Calculated properties

crystal, symmetry, functional, magnetization M [Bohr magnetons per atom], expt.
EuGa₄, "I4/mmm, no. 139", DFT-r2SCAN, 1.4, "saturation moment per atom = 1.4 μB (BaAl4-type tetragonal, single crystal, in a saturating field, 2 K, isothermal magnetisation)"